Task: estimate the rSCAN result for MgRh2Si (space group P4/mmm).
Answer: calculated band-gap energy 0.00 eV

Q: What does TASK give for Mg3AlN3 (space group P4/mmm)?
A: The calculated band-gap energy is 0.00 eV.

In the lab, LaAl2Ge2 (P-3m1) shows a band gap of 0 eV (a metal, no gap).
Q: What does WC give for LaAl2Ge2 (space group P-3m1)?
A: The calculated band-gap energy is 0.00 eV.

Q: What does DFT-PBEsol give for Ta2V2WFe (space group P4mm)?
A: The transverse acoustic velocity vT in polycrystalline form is 2.336 km/s and the ΘD (elastic) is 321.1 K.